Simulation summary

## Pt<sub>2</sub>RhCu<sub>3</sub> intermetallic (space group P4/mmm)
PBEsol+SOC results
net magnetization: 0.13 Bohr magnetons per atom

## ThCr2Si2-type LaCo<sub>2</sub>P<sub>2</sub>, at p = 6 GPa
vdW-DF2 results
minimum optical phonon frequency ω<sub>min</sub> at the Γ point (imaginary modes negative): 108.8 cm⁻¹

## cubic CaSnO<sub>3</sub>
HSE06 results
computed direct band gap: 4.604 eV

## CdZn<sub>3</sub>SeTe<sub>3</sub> (space group R3m)
r2SCAN results
atomic volume: 28.6 A^3/atom

## BaSr2ZrAl2O9 (space group P-3m1), +0.5% biaxial strain in the (0001) plane
HSE06 results
computed band gap: 0.00 eV

## BaMgInSn<sub>2</sub> intermetallic (space group I-4m2)
r2SCAN results
minimum optical phonon frequency ω<sub>min</sub> at the Γ point (imaginary modes negative): 44.20 cm⁻¹

## Pd2Si (space group R-3m)
HSE06 results
computed band gap: 0.00 eV
experiment: Pd2Si (P-62m): band gap = 0 eV (a metal, no gap)

## manganese sulfide MnS<sub>2</sub> (space group R-3m), (0001) in-plane biaxial strain of +3.6%, no out-of-plane cell relaxation
optB88-vdW results
remark: doubtful: the gap is so narrow that the bands may be crossed or inverted
computed band gap: 0.10 eV
experiment: unstrained MnS2 (Pa-3): band gap = 2.0 eV (approximate value quoted from Zhou et al.)

## MgScCuAg3 (space group R3m)
PBEsol results
v<sub>L</sub> (polycrystal): 4.630 km/s
v<sub>t</sub> (polycrystal): 2.387 km/s
Debye temperature from elastic constants: 306.4 K

## Mn<sub>2</sub>CoPt<sub>9</sub> intermetallic (space group P-3m1)
PBEsol results
remark: not the ground state
DOS within ~0.4 eV of E<sub>F</sub>: 1.019 states/eV per atom
spin polarization near the Fermi level: -11.84 %
Voigt–Reuss–Hill shear modulus: 104.4 GPa
E<sub>Hill</sub>: 275.4 GPa
elastic constant C<sub>11</sub>: 415.9 GPa
elastic constant C<sub>12</sub>: 185.6 GPa

## mercury zinc sulfide HgZn<sub>2</sub>S<sub>3</sub> (space group P6<sub>3</sub>mc)
optB88-vdW results
directional harmonic mean hole mass ⟨1/m<sub>h</sub>*⟩⁻¹: 0.315 mₑ

## lutetium gallium telluride Lu<sub>2</sub>GaTe (space group R-3m)
PET-MAD-S 1.6 (machine-learned potential) results
remark: without LO-TO splitting
highest Γ-point phonon frequency: 168 cm⁻¹

## WAu<sub>4</sub> intermetallic (space group R-3m)
r2SCAN results
ΔH<sub>f</sub>: 0.20 eV/atom

## scandium ruthenium cobalt carbide ScRuCo<sub>2</sub>C (space group P4/mmm), (001) in-plane biaxial strain of +2%, no out-of-plane cell relaxation
r2SCAN results
minimum optical phonon frequency ω<sub>min</sub> at the Γ point (imaginary modes negative): 153.3 cm⁻¹

## Cd<sub>2</sub>Zn<sub>3</sub>STe<sub>4</sub> (space group R3m)
r2SCAN results
effective mass of electrons: 0.13 mₑ

## gallium tin sulfide Ga<sub>2</sub>SnS (space group I-42d)
LDA results
Voigt–Reuss–Hill shear modulus: 29.34 GPa
E<sub>Hill</sub>: 75.10 GPa
elastic constant C<sub>11</sub>: 80.98 GPa
elastic constant C<sub>12</sub>: 47.93 GPa
elastic constant C<sub>13</sub>: 42.67 GPa
elastic constant C<sub>33</sub>: 83.50 GPa